First-principles data

Task: estimate the DFT-PBEsol result for HgGa2S2Se2 (space group C2) (+3% shear strain between [100] and [010]) (remark: doubtful).
Answer: one-third of the trace of the high-frequency dielectric tensor 7.949 and directionally averaged long-wavelength refractive index 2.820

Q: What does DFT-r2SCAN give for Cs2CaCd2Se4 (space group C2/m)?
A: The formation energy is -1.38 eV atom⁻¹.

Task: estimate the vdW-DF2 result for KHF2 (space group R-3m).
Answer: formation energy -2.49 eV atom⁻¹
As measured, KHF2 (I4/mcm) has a formation enthalpy of -927.7 kJ/mol (298.15 K).

Q: What does rMS-RPBEl give for Y2VAu3 (space group R-3m) (remark: doubtful: it includes the strain energy of another functional's geometry)?
A: The formation energy is -0.55 eV atom⁻¹.

Q: What does DFT-r2SCAN give for ZnCN2 (space group C2/m)?
A: The volume per atom is 10.6 Å³/atom.
Experiment gives ZnCN2 (I-42d) a volume of 13.16 Å³/atom (293 K, diffraction).

Q: What does PET-OMAD-S (machine-learned potential) give for ZnTe (+0.75% shear strain between [110] and [001])?
A: The lattice thermal conductivity at 300 K, averaged over x, y and z is 26.80 W m-1 K-1 and the direction-averaged lattice contribution to the thermal conductivity at 300 K with every element isotopically pure is 28.11 W m-1 K-1.
As measured, unstrained ZnTe (F-43m) has a thermal conductivity of 18 W/(m K) (300 K).

Task: estimate the HSE06+D3(BJ) result for BrF5 (space group Cmc2_1) (at 3 GPa).
Answer: volume per atom 13.3 Å³/atom

Task: estimate the RPA@r2SCAN result for InTe (space group R-3m).
Answer: formation energy -0.41 eV atom⁻¹
When InTe (I4/mcm) is measured, the formation enthalpy is -71.2 kJ/mol (298.15 K, direct synthesis in a calorimetric bomb).

Task: estimate the DFT-r2SCAN result for Ta2WB6 (space group R-3m).
Answer: crystal density 12.49 g/cc, average nearest-neighbour interatomic distance 1.955 Å, a 5.291 Å, lattice parameter c 10.05 Å, mean interatomic distance between tantalum and its 12 nearest neighbouring atoms 2.436 Å and mean interatomic distance between tungsten and its 12 nearest neighbouring atoms 2.426 Å

Q: What does DFT-r2SCAN give for In5P2As2Sb (space group I-4m2) (remark: without LO-TO splitting)?
A: The maximum zone-center phonon frequency (no LO-TO splitting) is 309 cm⁻¹.

Q: What does optB88-vdW give for PdP2O6 (space group Pmna) (-1.5% uniaxial strain along [100])?
A: The calculated E_gap is 1.89 eV.

Q: What does r2SCAN+rVV10 give for PbCdSe2 (space group P3m1)?
A: The electron effective mass is 0.37 m_e.

Task: estimate the DFT-r2SCAN result for MgZn2Se3 (space group P3m1).
Answer: a 4.067 Å, lattice parameter c 10.00 Å, crystal density 4.543 g/cc and average nearest-neighbour interatomic distance 2.470 Å

Task: estimate the DFT-r2SCAN result for V5Ge (space group Cmmm) (on the lattice of V5Sn).
Answer: average nearest-neighbour interatomic distance 2.603 Å and average distance from the Ge site to its 14 nearest neighbors 2.845 Å

Task: estimate the DFT (LDA) result for NbPtS2Se2 (space group P-3m1).
Answer: volume per atom 19.3 Å³/atom

Q: What does HSE12s give for LuNi4Ge (space group F-43m)?
A: The lowest q = 0 optical phonon frequency ν_opt (minus sign if imaginary) is 54.20 cm⁻¹.

Task: estimate the DFT-r2SCAN result for LiGaSeS (space group I2_12_12_1) (+1.5% biaxial strain in the (001) plane) (remark: doubtful: two programs disagree under PBEsol).
Answer: minimum first-shell coordination distance d_min of S 2.297 Å

Q: What does DFT-r2SCAN give for high-temperature hexagonal BaAl2O4 (+1.8% shear strain between [1-100] and [0001]) (remark: without LO-TO splitting)?
A: The maximum zone-center phonon frequency (no LO-TO splitting) is 967 cm⁻¹.

Q: What does MN15-L give for Ac2YTl3Te6 (space group C2/m)?
A: The calculated E_gap is 1.16 eV.

Task: estimate the HSE03 result for Cu2CaGeTe4 (space group I-42m).
Answer: calculated smallest direct gap 1.420 eV

Q: What does DFT (LDA) give for Ti2RuMoN2 (space group Imm2)?
A: The calculated E_gap is 0.00 eV.

Q: What does DFT-HSE06 give for CuIn3P2S2 (space group P-4m2)?
A: The formation energy is -0.48 eV atom⁻¹.

Task: estimate the r2SCAN0 result for SbP5 (space group Cm).
Answer: calculated E_gap 1.42 eV

Q: What does DFT-HSE06 give for Sr4CdO5 (space group I4/mmm)?
A: The calculated E_gap is 3.11 eV.